Simulation summary

NiCo3Si8 (Cmmm), at 8 GPa by GFN1-xTB (tight binding) => volume 13 Å³ per atom
KGdMo2O6 (P4/mmm) by PET-OMat-S (machine-learned potential) => volume 13 Å³ per atom
ordered Zn0.5Hg0.5Te (P-4m2), +0.5% biaxial strain in the (001) plane by PET-MAD-S 1.6 (machine-learned potential) => volume 32 Å³ per atom
bcc elemental ruthenium by PBEsol => volume 14 Å³ per atom [lab value: Ru (P63/mmc): volume 13.55 Å³/atom (diffraction)]
ordered Mg0.5Cd0.5S (P3m1), -1% uniaxial strain along [11-20] by CHGNet 0.3.0 (machine-learned potential) => volume 25 Å³ per atom
HfSmSi (I4/mmm), at 2 GPa by MACE-MPA-0 (machine-learned potential) => volume 23 Å³ per atom
tetragonal bismuthyl bromide (P4/nmm), +1.5% uniaxial strain along [100] by optB88-vdW => volume 22 Å³ per atom [lab value: unstrained BiOBr (P4/nmm): volume 20.64 Å³/atom (diffraction)]
yttrium monoaluminate (R-3c), -1% biaxial strain in the (0001) plane by LDA => volume 10 Å³ per atom [lab value: unstrained YAlO3 (P63/mmc): volume 12.34 Å³/atom (diffraction)]
Mo3W4N7 (P-6m2), +1.2% biaxial strain in the (11-20) plane by PBEsol => volume 10 Å³ per atom
W2TeO9 (P4/mmm) by r2SCAN => volume 14 Å³ per atom
NbTa2N3 (Imm2), +2.4% uniaxial strain along [001] by PBEsol => volume 11 Å³ per atom
GaInAsSb (R3m) by r2SCAN+rVV10 => volume 28 Å³ per atom
Y2La2N3F3 (Pm), -0.8% uniaxial strain along [001] by PBE => volume 17 Å³ per atom
HoBi (Fm-3m) by SevenNet-l3i5 (machine-learned potential) (remark: not the ground state) => volume 31 Å³ per atom [lab value: volume 30.20 Å³/atom (diffraction)]
LiMg2Mn3O8 (R3m) by SevenNet-0 (machine-learned potential) => volume 11 Å³ per atom
MoAl7 (Pm-3) by EAM (force field) => volume 18 Å³ per atom
ordered WS1.5Se0.5 (P3m1) by PET-OMAD-S+D3(BJ) (machine-learned potential) => volume 17 Å³ per atom
HfAl6SrO12 (C2) by PBE => volume 13 Å³ per atom
ScLiCs2Cl6 (R-3m) by PBE => volume 29 Å³ per atom [lab value: volume 27.66 Å³/atom (diffraction)]
Sn2GaHgO6 (R3) by PBEsol => volume 12 Å³ per atom
SnCSi6 (P-42m) by SevenNet-l3i5 (machine-learned potential) => volume 19 Å³ per atom
anatase-type ZrO2 (I41/amd) by SCAN => volume 14 Å³ per atom [lab value: ZrO2 (P21/c): volume 11.73 Å³/atom (298 K, diffraction)]
AlInCu2O4 (C2/m), +0.5% biaxial strain in the (010) plane by PET-OMat-S (machine-learned potential) => volume 12 Å³ per atom
indium sesquioxide (Pbca) by r2SCAN => volume 13 Å³ per atom [lab value: In2O3 (R-3c): volume 12.61 Å³/atom (diffraction)]